At the vdW-DF3-opt2 level, caesium silver antimony chloride double perovskite shows a V/N of 30.0 Å³/atom. Experimentally, it has a volume of 30.32 Å³/atom (213 K, diffraction).
At the HISS level, tetragonal bismuth(III) oxychloride (No. 129) (based on the r²SCAN-rVV10 crystal structure) shows a computed minimum direct band gap of 4.70 eV. When it is measured, the smallest direct gap is 3.5 eV (298 K, optical absorption).
According to BEEF-vdW, zinc-blende CuCl (F-43m) has an E_f of -0.49 eV atom⁻¹. Measurements on CuCl (F-43m) find a formation enthalpy of -136 kJ/mol (cubic).
According to PBEsol, monoclinic nickel tungsten oxide has an E_f of -1.72 eV atom⁻¹. In the lab, NiWO4 (P2/c) shows a formation enthalpy of -1128.8 kJ/mol (monoclinic, 298 K).
At the HSEsol level, PbCsI2Br (No. 62) shows a lattice parameter a of 8.944 Å, a cell length b of 11.553 Å and a c-axis length of 8.518 Å.
At the LAK level, ZnNa2Ge2S6 (No. 9) shows an E_f of -0.88 eV atom⁻¹.
According to r²SCAN0, orthorhombic TiYO3 has an E_f of -3.69 eV atom⁻¹.
According to BEEF-vdW, Zn2EuP2 (No. 164) has a computed E_gap of 0.00 eV.
At the rev-vdW-DF2 level, rock-salt lanthanum monosulphide shows a V/N of 25.0 Å³/atom. Measurements on it find a volume of 25.08 Å³/atom (diffraction).
According to BEEF-vdW, jadarite LiNaHSiB3O8 has a computed minimum direct band gap of 5.39 eV.
According to r²SCAN+D3, LuAg2 (I4/mmm) has an E_f of -0.31 eV atom⁻¹.
According to revPBE+D3, tetragonal cadmium diphosphide has an electronic contribution to the dielectric constant of 9.70. Experimentally, CdP2 (tetragonal) has an electronic permittivity of 8.1 (single crystal, in the basal plane, 300 K, infrared reflectivity oscillator fit).